[PBEsol] intermetallic Ta3Nb7 (C2/m, no. 12): Debye temperature from elastic constants = 259.5 K; vs measured: Nb0.7Ta0.3 (alloy, Im-3m): Debye temperature = 263 K (calorimetric, low-temperature specific heat)